PET-OMAD-S+D3(BJ) (machine-learned potential) run on La2GeBr2 in R-3m finished: volume = 30.5 Å³/atom
GGA-PBEsol run on ordered Hf₀.₂₅Zr₀.₅Ti₀.₂₅O₂ in Pm, No. 6, neutral H in an interstitial position (Hᵢ), 24-atom supercell finished: net spin moment of the cell = 1 μB, largest spin moment on one atom = 0.452 μB
PBE+D3(BJ) run on Sb₂Te₃ in R-3m, No. 166, atomically thin sheet, 3 monolayers finished: mean distance to the nearest neighbour = 3.032 Å, height between the outermost atoms = 27.23 Å, mean spacing of the layers = 9.937 Å
GGA-PBEsol run on ordered Ba₀.₅Sr₁.₅ZrO₄ in Amm2, No. 38 (remark: doubtful) finished: mean electron effective mass = 0.52 m_e
GGA-PBEsol run on ordered Ge₀.₅Si₂.₅N₄ in I-4, No. 82, neutral vacancy on the Si sublattice (VSi) (site 1 of 2), 28-atom supercell finished: net spin moment of the cell = 4 μB, largest spin moment on one atom = 0.451 μB
HSE06@PBE run on CsRbGeF6 in F-43m finished: calculated smallest direct gap = 8.248 eV
GGA-PBEsol run on ordered Ta₀.₅Nb₀.₅Sb in Imm2, No. 44 finished: lattice constant a = 3.687 Å, lattice constant b = 3.711 Å, lattice constant c = 12.10 Å
DFT-LDA run on ordered Sc₀.₂₅In₀.₂₅Al₀.₅N(11-20) surface in P3m1, No. 156, 8.3-Å-thick slab finished: electron affinity = 3.68 eV
SCAN run on inverse Heusler Mn₂CoAl finished: net magnetic moment = 1.97 μB/atom; vs experiment: saturation moment per atom = 0.4825 μB (polycrystal, spontaneous magnetisation from isotherms at 2 K up to 10 T)
GGA-PBE run on NbWSSe₃ in P3m1, No. 156, neutral vacancy on the Nb sublattice (VNb), 24-atom supercell finished: density of states within about 0.4 eV of the Fermi level = 0.297 states/eV per atom
HSE06@PBE run on ordered SnS₁.₅Se₀.₅ in Ima2, No. 46, neutral Se self-interstitial (Seᵢ), 24-atom supercell finished: calculated widest gap near the Fermi level = 0.785 eV, calculated gap between filled and empty levels = 0.785 eV
HSE06@PBE run on ordered W₀.₅Mo₀.₅S₂, In-on-Mo substitution (InMo) in a sheet, 16.7% In-doped, at an in-plane biaxial strain of +1% (remark: doubtful) finished: calculated widest gap near the Fermi level = 0.875 eV, net spin moment of the cell = 2.999 μB